Calculated properties

PBEsol gives WSiO4 [F-43m, No. 216] (at p = 1.5 GPa) a density of 3.514 g/cm³ and a mean distance to the nearest neighbour of 1.655 Å.
LDA gives Ni2PtRuGe4 [Pm, No. 6] a shortest distance from Pt to its first shell of neighbours of 2.434 Å and a longest distance from Pt to its first shell of neighbours of 2.911 Å.
MACE-MPA-0 (machine-learned potential) gives L10 NiFe [P4/mmm, No. 123] a volume of 11 Å³ per atom. Experimentally, NiFe (P4/mmm) has a volume of 11.49 Å³/atom (diffraction).
PET-OMat-S (machine-learned potential) gives ordered Cd0.2Mg0.8S0.2Se0.8 [Imm2, No. 44] a volume of 27 Å³ per atom.
AM05 predicts that HfNiO3 [R-3, No. 148] has a largest spin moment on one atom of 1.551 μB.
LDA predicts that dhcp aluminum [P6_3/mmc, No. 194] (initial space group P63/mmc) has a bulk modulus of 84 GPa. In the lab, Al (Fm-3m) shows a bulk modulus of 72 GPa (approximate value).
PBE predicts that Sr3Zr2HfO9 [P4/mmm] has an energy of formation of -3.3 eV per atom.
LDA predicts that BiCd3NAs2 [P-6m2, No. 187] has a volume of 25 Å³ per atom.